DFT results

Formula & Symmetry & Case & Theory & Remark & Result & measured \\
\hline
MgZn$_2$O$_3$ & Pm, No. 6 & Hg$_\text{Zn}$ (site 4 of 4), 1 out of 16 & DD-PBE0 & - & calculated max. energy gap near E$_F$ 3.602 eV; calculated HOMO-LUMO gap 3.602 eV & MgZn2O3 (alloy, P63mc): band gap 3.99 eV (film, optical transmission) \\
Ti$_3$MnRh$_2$ & P4/mmm, No. 123 & V$_\text{Mn}$ (q = 0), simulation box of 24 atoms & HSE12s & - & D(E) averaged from about 0.4 eV below to about 0.4 eV above E$_F$ 0.519 states/eV per atom & - \\
Y2Au3Al4Sn & C222 & Ga substituting for Al (site 1 of 3), 1 in 12 & HSE & - & D(E) averaged from about 0.4 eV below to about 0.4 eV above E$_F$ 0.255 states/eV per atom & - \\
In$_4$GaAl$_3$Sb$_8$ & R3m, No. 160 & - & r²SCAN & - & cell length a 8.995 Å; c-axis length 22.04 Å & - \\
Mo$_7$Ag & C2/m, No. 12 & V$_\text{Mo}$ (q = 0) (site 2 of 4), supercell size: 32 atoms, chemical potential limit: Ag-rich & r2SCAN+rVV10 & - & formation enthalpy 2.6 eV & - \\
Ag$_5$InSn & C2/c, No. 15 & Al$_\text{In}$, 1 out of 4 & GGA-PBEsol & - & substitution energy -0.1 eV & - \\
Mn$_4$AlGa$_3$Ge$_4$ & I4mm, No. 107 & - & HSE & doubtful & atomic volume 17 A^3/atom & - \\
IrCuAl$_2$ & Fm-3m, No. 225 & Ir$_\text{Cu}$ (q = 0), simulation box of 32 atoms & GGA-PBEsol & - & D(E) averaged from about 0.4 eV below to about 0.4 eV above E$_F$ 0.326 states/eV per atom & - \\
SrH$_2$PbO$_2$Br$_2$ & Cm, No. 8 & - & r²SCAN & - & cell length a 11.57 Å; b 4.080 Å; c-axis length 7.510 Å; mass per unit volume 5.187 g/cm³; ⟨d$_{NN}$⟩ 1.799 Å; conventional-cell β 118.0 ° & - \\
MoSn2 & I4/mcm & - & AM05 & - & D(E) averaged from about 0.4 eV below to about 0.4 eV above E$_F$ 0.506 states/eV per atom & - \\
Y$_6$NiBr$_{10}$ & P-1, No. 2 & (010)-oriented surface, 8.1-Å-thick slab & HSE & - & γ$_{surf}$ 0.1 J/m^2 & - \\
Zr$_2$TaFe & P4mm, No. 99 & (110)-oriented surface, 4.4-Å-thick slab & GGA-PBEsol & - & work function φ 4.0 eV & - \\
RbGdO$_2$ & R-3m, No. 166 & - & r²SCAN & - & maximum spin magnetic moment on a single atom 6.927 μB & - \\
YFeF6 & - & Co substituting for Fe in a sheet, 16.7% Co & GGA-PBEsol & - & calculated HOMO-LUMO gap 0.074 eV & - \\
Nb$_3$W$_3$Mo & Cm, No. 8 & Mo$_\text{Nb}$ (q = 0) (site 2 of 3), simulation box of 28 atoms & HSE & - & D(E) averaged from about 0.4 eV below to about 0.4 eV above E$_F$ 0.476 states/eV per atom & - \\
NbZnGa & P4/nmm, No. 129 & - & optB86b-vdW & - & D(E) averaged from about 0.2 eV below to about 0.2 eV above E$_F$ 0.233 states/eV per atom & - \\